* Y₃Pt₂Hg₃ (space group P6̄2m, No. 189): LDA volume 21.1 Å³/atom
* CrSi2-type tantalum digermanide: HISS volume 15.7 Å³/atom; vs experiment: volume 15.79 Å³/atom (diffraction)
* LaAgIn₅ (space group P4/mmm, No. 123), -0.75% biaxial strain in the (001) plane: r2SCAN volume 25.7 Å³/atom
* Co2CuSn (space group Fm-3m): PBEsol volume 12.6 Å³/atom
* Mn₃Cr₃Ge₂ (space group R32, No. 155): r2SCAN+rVV10 volume 11.4 Å³/atom
* NbMo₂Se₄Te₂ (space group P6̄m2, No. 187): r2SCAN+D3(BJ) volume 23.0 Å³/atom
* ScAlBr₆ (space group Fm3̄m, No. 225): HSE06 volume 33.8 Å³/atom
* K₂TiN₂ (space group P3̄m1, No. 164), -2.4% biaxial strain in the (0001) plane: r2SCAN volume 17.7 Å³/atom
* Sc₂InS (space group R3̄m, No. 166): MACE-MPA-0 (machine-learned potential) volume 21.1 Å³/atom
* hcp copper: MS2 volume 11.3 Å³/atom; vs experiment: Cu (Fm-3m): volume 11.49 Å³/atom (180 K, diffraction)
* L12 Pt3Sn (space group Pm-3m), -1% uniaxial strain along [111]: HSE06 volume 16.1 Å³/atom; vs experiment: unstrained Pt3Sn (Pm-3m): volume 16.00 Å³/atom (diffraction)
* In₃Ga₃P₂As₄ (space group P3m1, No. 156): HSE06 volume 25.0 Å³/atom
* SiH₃F₂NOS (space group P1̄, No. 2), at 0.5 GPa: PET-MAD-S 1.6+D3(BJ) (machine-learned potential) volume 12.7 Å³/atom
* monoclinic ferrocene (C₁₀H₁₀Fe), at 4 GPa: rVV10 volume 7.5 Å³/atom
* Ti₂GaC (space group R3m, No. 160), -1% uniaxial strain along [1-100]: HSE06 volume 13.4 Å³/atom
* Hf₂Pb (space group I4/mcm, No. 140): PBEsol volume 22.4 Å³/atom
* CsZn4As3 (space group P4/mmm): PBEsol volume 22.5 Å³/atom; vs experiment: volume 23.08 Å³/atom (200 K, diffraction)
* SnTiO₄ (space group Cc, No. 9): LDA volume 23.6 Å³/atom
* Kr (krypton) (space group Fm3̄m, No. 225): r2SCAN+D4 volume 45.3 Å³/atom
* TaNiGa (space group P-62m), -1% biaxial strain in the (0001) plane: PBEsol volume 13.8 Å³/atom
* TiSnPtS₆ (space group R3, No. 146), +1% biaxial strain in the (0001) plane: HSE06+D3 volume 21.3 Å³/atom
* TiNb3Co7Cu (space group R3m), -3% uniaxial strain along [11-20]: PBEsol volume 12.1 Å³/atom
* NaLaZr₂O₆ (space group R3, No. 146): PBEsol volume 13.4 Å³/atom
* Ta₂HfSiC₄ (space group P3m1, No. 156): r2SCAN volume 13.5 Å³/atom